Within r²SCAN+rVV10, Bi2BaF12 (P-1) is found to have a bulk modulus K of 29 GPa.
Within r2SCAN meta-GGA, RuLa3Sr (Pm-3m) is found to have a bulk modulus K of 37 GPa.
Within r2SCAN meta-GGA, SnP2 (Pa-3) is found to have a bulk modulus K of 76 GPa.
Within r2SCAN meta-GGA, Co2MoAl (P4/mmm) is found to have a bulk modulus K of 170 GPa.
Ba3Ni2O6 (I4/mmm) was studied in r²SCAN+U, where its bulk modulus K equals 98 GPa.
Nb2Ta3Ti2 (C2/m) was studied in r2SCAN meta-GGA, where its bulk modulus K equals 166 GPa.
When CaV2O6 (C2/m) is measured, the bulk modulus is 49.1 GPa (powder, high-pressure synchrotron X-ray diffraction). Within r2SCAN meta-GGA, CaV2O6 (calcium metavanadate) (C2/m) is found to have a bulk modulus K of 34 GPa.
Within r2SCAN meta-GGA, AuPt3Fe2 (P4/mmm) is found to have a bulk modulus K of 205 GPa.
Within r2SCAN meta-GGA, GaRh3Y2 (R-3m) is found to have a bulk modulus K of 141 GPa.
Within r2SCAN meta-GGA, Ti3CN2 (Immm) is found to have a bulk modulus K of 286 GPa.
PaSrCl6 (R-3) was studied in r²SCAN+rVV10, where its bulk modulus K equals 18 GPa.
ZnPd2Sc (Fm-3m) was studied in r2SCAN meta-GGA, where its bulk modulus K equals 136 GPa.